Computed values

r2SCAN run on CoNi2Si6 (1 0 0) (Immm), d_slab = 7.5 Å (remark: doubtful) finished: density of states within about 0.2 eV of the Fermi level = 0.232 states/eV per atom
rev-vdW-DF2 run on HfZrO4, thin (010)-oriented layer, ~10 Å thick, indexed on the ordered crystal's axes, outermost O replaced by Se finished: calculated band gap = 1.91 eV
PET-OMat-S (machine-learned potential) run on hexagonal GeO2, neutral germanium self-interstitial, 27-atom supercell, Ge-rich conditions finished: formation energy = 2.55 eV
PBE run on CaF2-type NiSi2 (1 1 1), d_slab = 6.2 Å (remark: doubtful: it includes the strain energy of another functional's geometry) finished: surface energy = 1.04 J/m2
r2SCAN run on In2Ga4AsSb5 (Pm), substitutional silicon impurity at the indium site (next to 4 Sb), 1 in every 4 substituted (remark: doubtful) finished: density of states within about 0.4 eV of the Fermi level = 0.134 states/eV per atom
revTPSS run on Al2PAs (11-20) (R3m), d_slab = 9.9 Å finished: ionization potential = 5.55 eV
HSE06 run on zinc-blende GaP (1 1 0), d_slab = 15.4 Å finished: calculated band gap = 1.75 eV [experiment: bulk GaP (zinc blende, F-43m): band gap 2.26 eV (indirect)]
r2SCAN+D3(BJ)-ATM run on rutile-type SiO2 (0 0 1), d_slab = 8.1 Å finished: calculated band gap = 3.47 eV [experiment: bulk SiO2 (P42/mnm): optical gap 8.75 eV (single crystal, 290 K, optical absorption threshold)]
LDA run on GaTeCl (Pnnm) finished: calculated band gap = 2.11 eV
MACE-MPA-0 (machine-learned potential) run on NiAgIn3 (P3m1) (remark: without LO-TO splitting) finished: highest zone-center phonon = 178 cm-1
PBEsol run on Nb4P4Se3S (C2) finished: volume = 16.7 Å³/atom
optB88-vdW run on TaNbC (11-20) (P3m1), d_slab = 4.7 Å (remark: doubtful: it includes the strain energy of another functional's geometry) finished: surface energy = 3.31 J/m2